## BaAl2PbO6 (space group #155)
RPBE results
theoretical band gap: 0.00 eV

## SnGeSeTe, sheet
LDA results
remark: doubtful
ionization potential: 4.18 eV

## 2H-Si, +1.2% [1-100] uniaxial strain
modified Tersoff (force field) results
energy relative to the unstrained cell: 1.577 meV/atom
uniaxial stress, positive in tension: 2.092 GPa

## NbW3S8 (space group #25), +2.4% (010) biaxial strain
PBE+D3(BJ) results
volume: 18.4 Å³/atom

## Mg3Sc (space group #221)
PW91 results
density of states within about 0.2 eV of the Fermi level: 0.908 states/eV per atom
mean Fermi velocity: 4.424 10⁵ m/s

## MoSiC2 (space group P3m1)
PET-OMat-S (machine-learned potential) results
volume: 11.6 Å³/atom

## Ta2NbC2Si (space group I4mm)
r2SCAN results
theoretical band gap: 0.00 eV

## InGa4P2Sb3 (space group R3m), +1.5% biaxial strain in the (0001) plane
PBEsol results
strain normal to the (0001) plane: -0.720 %

## WN (space group #186), -2.4% (0001) biaxial strain
PBEsol results
lattice constant a: 2.820 Å
lattice constant c: 6.524 Å
density: 14.62 g/cm³
mean distance to the nearest neighbour: 2.003 Å
shortest distance from W to its first shell of neighbours: 2.003 Å
longest distance from W to its first shell of neighbours: 2.058 Å
observed: unstrained WN (phase not stated): density = 15940 kg/m³

## SiO2 (space group #141)
vdW-DF results
volume: 9.1 Å³/atom
observed: SiO2 (P3121): volume = 12.62 Å³/atom (diffraction)

## TaNb4CN4 (space group #38)
PET-OMAD-S (machine-learned potential) results
formation energy: -1.16 eV/atom

## α-Ta2C (space group #164), -0.5% (0001) biaxial strain
PBEsol results
lattice constant a: 3.082 Å
lattice constant c: 4.937 Å
density: 15.29 g/cm³
mean distance to the nearest neighbour: 2.175 Å
shortest distance from Ta to its first shell of neighbours: 2.175 Å
longest distance from Ta to its first shell of neighbours: 2.175 Å
observed: unstrained Ta2C (P-3m1): density = 14.9 g/cm³ (X-ray density); unstrained Ta2C (hcp, P-3m1): a = 3.105, c = 4.944 Å

## Al3P2As (space group #44), -1.5% [001] uniaxial strain
PBEsol results
lowest optical phonon at the zone centre (negative if imaginary): 106.0 cm⁻¹
mean electronic relative permittivity: 8.716

## rutile VO2 (space group #136)
PBE results
remark: doubtful
formation energy: -2.29 eV/atom
observed: formation enthalpy = -713 kJ/mol (tetragonal)

## Ta3MoVC5 (space group #160)
r2SCAN results
theoretical band gap: 0.00 eV

## HfSi2O6 (space group #21), -2.4% biaxial (100) strain at constant perpendicular cell length
PBEsol results
electron effective mass: 0.56 m_e

## MnAuP (space group #189)
PBEsol results
magnetic moment: 1.10 μB/atom

## Pd2GaSb (space group #31)
PET-MAD-S 1.6 (machine-learned potential) results
remark: without LO-TO splitting
highest zone-center phonon: 200 cm-1

## VS2, sheet, uniaxial strain εyy = +0.75%, y in-plane and ⊥ shortest lattice vector
PBEsol results
density of states within about 0.2 eV of the Fermi level: 0.771 states/eV per atom
energy relative to the unstrained cell: 0.542 meV/atom
uniaxial stress, positive in tension: 0.733 N/m

## BaPbZr2O6 (space group #25), P = 2.5 GPa
SCAN results
electron effective mass: 0.90 m_e

## NiWMoAl (space group F-43m)
SevenNet-l3i5 (machine-learned potential) results
elastic constant C11: 171.8 GPa
elastic constant C12: 187.5 GPa
elastic constant C44: 3.86 GPa

## MnGe3SSe3 (space group #160)
PBE results
largest spin moment on one atom: 4.237 μB

## Cd2SSe (space group #160), +0.5% (0001) biaxial strain
Stillinger-Weber (force field) results
energy relative to the unstrained cell: 0.508 meV/atom
mean in-plane stress, positive in tension: 0.617 GPa

## YMn2GeC (space group #63), ferromagnetic
PBEsol results
formation energy: -0.48 eV/atom

## InB2AlN4 (space group #156)
PBEsol results
remark: without LO-TO splitting
highest zone-center phonon: 1212 cm-1

## MgCd2SeTe2 (space group #8), +3% [010] uniaxial strain
PBEsol results
lattice constant a: 14.79 Å
lattice constant b: 4.621 Å
lattice constant c: 6.170 Å
density: 5.054 g/cm³
mean distance to the nearest neighbour: 2.675 Å
shortest distance from Mg to its first shell of neighbours: 2.563 Å

## Pt2Cd3Sn (space group #160)
PBE results
volume: 22.4 Å³/atom

## Al3Sb2As (space group #156)
SevenNet-0 (machine-learned potential) results
elastic constant C44: 18.51 GPa
Poisson's ratio (Hill average): 0.328
Vickers hardness (empirical estimate): 3.122 GPa
longitudinal speed of sound in a polycrystal: 4.513 km/s
transverse speed of sound in a polycrystal: 2.282 km/s
elastic Debye temperature: 251.3 K

## Er2Ni3B6 (space group Cmmm)
PBE results
remark: 4f levels left out
theoretical gap between filled and empty bands at the mesh's k-points, which can be wider than the band gap (0 if under 0.1 eV): 0.00 eV

## TiSiO4 (space group P2)
rigid-ion Morse (force field) results
bulk modulus: 18 GPa

## SnS2, sheet, ε_biax = +4.5% in plane
PET-MAD-S 1.6 (machine-learned potential) results
energy relative to the unstrained cell: 44.88 meV/atom
mean in-plane stress, positive in tension: 3.749 N/m

## InAlN2 (space group #156), P = 3 GPa
PBE results
remark: without LO-TO splitting
highest zone-center phonon: 710 cm-1